## CoBaO2 (#152)
r2SCAN+U+rVV10 fit to orders, Monte Carlo results
Néel temperature by the fit to orders: 181 K
expt.: Néel temperature = 335 K (by magnetic susceptibility, on a powder)

## CoNiKF6 (#131)
r2SCAN+U fit to orders, Monte Carlo results
Néel temperature by the fit to orders: 369 K

## BaMnO2 (C2/c), transition: Néel
r2SCAN+U fit to orders, Monte Carlo results
Néel temperature by the fit to orders: 294 K

## CoKF4 (#63), transition: Néel
r2SCAN+U fit to orders, Monte Carlo results
Néel temperature by the fit to orders: 196 K

## Cr2OCl2 (C2/m)
r2SCAN+U fit to orders, Monte Carlo results
Néel temperature by the fit to orders: 174 K

## potassium ferrite (#33), transition: Néel
r2SCAN+U+rVV10 fit to orders, Monte Carlo results
Néel temperature by the fit to orders: 786 K
expt.: KFeO2 (Pbca): Néel temperature = 1000 K (roughly, by neutron diffraction, on a powder)

## CsFeO2 (P41212), transition: Néel
r2SCAN+U fit to orders, Monte Carlo results
Néel temperature by the fit to orders: 850 K

## iron(III) chloride (#167), transition: Néel
r2SCAN+U+rVV10 fit to orders, Monte Carlo results
Néel temperature by the fit to orders: 328 K
expt.: FeCl3 (R-3): Néel temperature = 8.76 K

## GdNaSiSe4 (#62), transition: Néel
r2SCAN fit to orders, Monte Carlo results
Néel temperature by the fit to orders: 1 K

## NiFeO5As (#15), transition: Néel
r2SCAN+U fit to orders, Monte Carlo results
Néel temperature by the fit to orders: 174 K

## VSrHO2 (#123), transition: Néel
r2SCAN fit to orders, Monte Carlo results
Néel temperature by the fit to orders: 428 K
expt.: Néel temperature = 378 K

## NiLa2O4 (#64), transition: Néel
r2SCAN+U fit to orders, Monte Carlo results
Néel temperature by the fit to orders: 174 K
expt.: Néel temperature = 320 K (roughly, in a field of 1 T, by SQUID magnetometry, on a single crystal)

## LiV4OF7 (P4mm), transition: Néel
r2SCAN+U fit to orders, Monte Carlo results
Néel temperature by the fit to orders: 335 K

## Mn4TlP3 (P4/mmm), transition: Néel
r2SCAN fit to orders, Monte Carlo results
Néel temperature by the fit to orders: 441 K

## FeCrO(PO4) (C2/c), transition: Néel
r2SCAN+U fit to orders, Monte Carlo results
Néel temperature by the fit to orders: 87 K

## AlFeSb2O8 (#10), transition: Néel
r2SCAN+U fit to orders, Monte Carlo results
Néel temperature by the fit to orders: 28 K

## Fe4F13 (#123), transition: Néel
r2SCAN+U fit to orders, Monte Carlo results
Néel temperature by the fit to orders: 436 K

## rutile manganese difluoride (#136), transition: Néel
r2SCAN+U fit to orders, Monte Carlo results
Néel temperature by the fit to orders: 59 K
expt.: Néel temperature = 67 K

## barium monoferrite (#40)
r2SCAN+U fit to orders, Monte Carlo results
Néel temperature by the fit to orders: 816 K
expt.: BaFe2O4 (orthorhombic, Cmc21): Néel temperature = 880 K

## MnCoTl2Cl6 (#123)
r2SCAN+U+rVV10 fit to orders, Monte Carlo results
Néel temperature by the fit to orders: 175 K

## cubic cesium manganese trifluoride
r2SCAN+U fit to orders, Monte Carlo results
Néel temperature by the fit to orders: 56 K
expt.: CsMnF3 (P63/mmc): Néel temperature = 53.5 K

## K3Mn2P2F (I4/mmm), transition: Néel
r2SCAN fit to orders, Monte Carlo results
Néel temperature by the fit to orders: 366 K

## Ni2PO4F (#141), transition: Néel
r2SCAN+U fit to orders, Monte Carlo results
Néel temperature by the fit to orders: 37 K

## CrNaF4 (#14)
r2SCAN+U fit to orders, Monte Carlo results
Néel temperature by the fit to orders: 6 K